Calculated properties

formula  symmetry  case  theory  remark  result  experiment
NbTaHfC3  P3m1  (11-20)-oriented surface, 4.8 Å film  GGA-PBEsol  -  calculated electronic band gap 0.0 eV  -
L12 TiNi3  Pm-3m  (111) surface, 8.2 Å film  r²SCAN  -  work function φ 5.0 eV  -
Fe2TeSe3  Pm  -  GGA-PBEsol  doubtful: the gap is so narrow that the bands may be crossed or inverted  calculated electronic band gap 0.1 eV  -
CaAl2Si2-type Cd2BaAs2  -  (10-11)-oriented surface, 10.4 Å film  r²SCAN  -  mean nearest-neighbour distance 2.791 Å; film thickness t from the outermost nuclear positions 10.07 Å; minimum interatomic distance 2.601 Å  -
ScAuGe  P63mc  -  GGA-PBEsol  -  electronic DOS in a window of about ±0.2 eV centered on the Fermi energy 0.295 states/eV per atom  -
Ga2TeSe  -  neutral gallium vacancy (next to 1 Ga and 3 Se) in a sheet, 64-atom cell, from the pure elements  PBE+D3  doubtful: it includes the strain energy of another functional's geometry  energy of formation 2.4 eV  -
GaAlScN3  C2/c  -  GGA-PBE  -  average volume per atom 10 Å³ per atom  -
Al2GaP3  Imm2  (010)-oriented surface, 11.6 Å film  PBE+D3(BJ)  -  electron affinity χ 4.3 eV  -
NbAlN2Br2  Pm  free-standing 2D crystal, 2 layers  HSE  doubtful  valence band maximum below the vacuum level 6.1 eV  -
TiHfN  Cmmm  -  GGA-PBEsol  -  electronic DOS in a window of about ±0.4 eV centered on the Fermi energy 0.476 states/eV per atom  -
TiHf3O8  I-42m  -  GGA-PBEsol  -  HfO2–TiO2 mixing energy (P42/nmc endmembers as reference) -24.68 meV atom⁻¹  -
Mg2SnZn9O12  P31m  -  MACE-MPA-0 (machine-learned potential)  -  average volume per atom 13 Å³ per atom  -
Pd4Se  P-42_1c  (001)-oriented surface, 8.5 Å film  GGA-PBEsol  -  work function φ 4.8 eV  -
TiHfSi4  P-1  niobium on the hafnium site, 1 in 6  GGA-PBE  -  electronic DOS in a window of about ±0.4 eV centered on the Fermi energy 0.307 states/eV per atom  -
CuAg2Co  Cm  neutral cobalt-on-silver antisite defect (next to 7 Ag, 3 Co and 2 Cu), 24-atom cell  GGA-PBEsol  -  electronic DOS in a window of about ±0.4 eV centered on the Fermi energy 0.946 states/eV per atom; spin polarization near the Fermi level -67.02 %; net magnetic moment of the simulation cell (spin only) 11.66 Bohr magnetons; maximum atom-resolved spin moment 1.755 Bohr magnetons  -
Cr3Si-type PtNb3  -  -  GGA-PBE  -  speed of sound (longitudinal, polycrystalline) 5.311 km/s; polycrystalline transverse sound velocity 2.732 km/s; elastic-constant Debye temperature T_D 351.4 K  -
NiCo2Fe  P4/mmm  zinc on the iron site, 12.5% Zn  GGA-PBEsol  -  electronic DOS in a window of about ±0.4 eV centered on the Fermi energy 0.986 states/eV per atom; spin polarization near the Fermi level -53.10 %; net magnetic moment of the simulation cell (spin only) 48.47 Bohr magnetons; maximum atom-resolved spin moment 2.625 Bohr magnetons  -
B27 titanium monosilicide  -  -  GGA-PBEsol  doubtful: it includes the strain energy of another functional's geometry  formation enthalpy -0.8 eV per atom  formation enthalpy -0.741 eV/atom (mass spectrometry)
Zr3CN2  I4/mmm  (001) surface, 20.8 Å film  GGA-PBE  -  work function φ 2.4 eV  -
SnSb2Te4  R-3m  neutral Sb vacancy, 28-atom cell, from the pure elements  TPSS  doubtful: it includes the strain energy of another functional's geometry  energy of formation 1.2 eV  -
ZrOS (zirconium oxide sulfide)  P2_13  (001)-oriented surface, 8.5 Å film  DFT-LDA  doubtful: it includes the strain energy of another functional's geometry  E_surf 1.7 J/m^2  -
Ti2FeS2Se2  C2/m  -  r²SCAN  -  total DOS at the Fermi energy 0.632 states/eV per atom  -
Ti3TaSi4  Pmmm  -  DFT-LDA  -  electronic DOS in a window of about ±0.4 eV centered on the Fermi energy 0.586 states/eV per atom  -
Si4CGe3  Amm2  -  GGA-PBEsol  -  lattice constant a 3.693 Å; unit cell dimension b 7.539 Å; unit cell dimension c 10.59 Å  -